First-principles data

Compound & Symmetry & System & Functional & Remark & Mean atomic volume [Å³ per atom] & lab value \\
\hline
rock salt cadmium sulfide & #225 & - & PBE+D3(BJ) & - & 20.0 & CdS (F-43m): volume 24.81 Å³/atom (diffraction) \\
CuSe$_4$V$_2$ & #227 & - & DFT (LDA) & not the ground state & 18.6 & - \\
O$_4$TaTi & #65 & - & DFT-PBE & - & 11.4 & - \\
CdSSeZn & #156 & +2% biaxial strain in the (0001) plane & PET-OMat-S (machine-learned potential) & - & 25.5 & - \\
LiAlTe2 & R-3m & - & DFT-PBE & - & 24.7 & - \\
NiSi$_4$Ti$_3$ & #6 & -1% biaxial strain in the (001) plane & DFT-PBEsol & - & 13.7 & - \\
InAl2Sb3 & P3m1 & - & DFT-PBE & - & 32.1 & - \\
C$_4$NbTa$_2$Ti & #160 & -1% biaxial strain in the (0001) plane & PET-MAD-S 1.6 (machine-learned potential) & - & 10.8 & - \\